Calculated properties

Within r2SCAN, Lu$_{2}$NiS$_{6}$Si in P4/mmm, #123 is found to have an average volume per atom of 18.2 Å3/atom.
CsCl-type RuSc (uniaxial strain ∥ [110]: -3%) was studied in AM05+SOC, where its near-Fermi-level density of states (DOS, window half-width ≈ 0.2 eV) equals 0.910 states/eV per atom and its average electron speed at the Fermi level equals 5.092 10⁵ m/s.
Within PBEsol, NiPd$_{2}$Zn in P4/mmm, #123 (using the NiCu$_{2}$Zn cell parameters) is found to have a net magnetic moment μ of 0.15 μ_B/atom.
Within PBE, rock-salt CsF in Fm-3m is found to have an average volume per atom of 28.5 Å3/atom. In experiments on it, the volume is 27.11 Å³/atom (diffraction).